Computed values

DFT (PBE) run on CdCoO₂ (space group P4/mmm) (remark: not the ground state) finished: calculated VBM–CBM gap = 0.0 eV
DFT (PBEsol) run on AlAs₃In₂ (space group I-4m2), on the lattice of In2AlP3 finished: lowest zone-centre optic mode frequency (negative when imaginary) = 33.31 cm-1
RPBE run on GaGe2SbS5, sheet (remark: doubtful) finished: conduction band minimum below the vacuum level = 4.7 eV
DFT (PBEsol) run on NSTa₂ (space group Amm2), +1.2% uniaxial strain along [010] finished: electronic DOS in a window of about ±0.4 eV centered on the Fermi energy = 0.445 states/eV per atom, elastic strain energy = 1.306 meV/atom, applied uniaxial stress (σ > 0 for tension) = 2.605 GPa
PBE+D3 run on CuGaS₂ (space group P3m1), -1% biaxial strain in the (0001) plane (remark: doubtful) finished: electronic DOS in a window of about ±0.2 eV centered on the Fermi energy = 0.107 states/eV per atom
B3LYP run on KLaO₄Ti (space group P4/nmm), at 7.5 GPa finished: calculated VBM–CBM gap = 4.5 eV; vs experiment: KLaO4Ti (P4/nmm) at ambient pressure: band gap = 4.09 eV (powder)
DFT (PBEsol) run on Cl₅K₃Rb₂ (space group C2/m), +1.2% biaxial strain in the (010) plane finished: me* = 0.38 m₀
DFT (PBE) run on PbS, ultrathin sheet finished: conduction band minimum below the vacuum level = 2.8 eV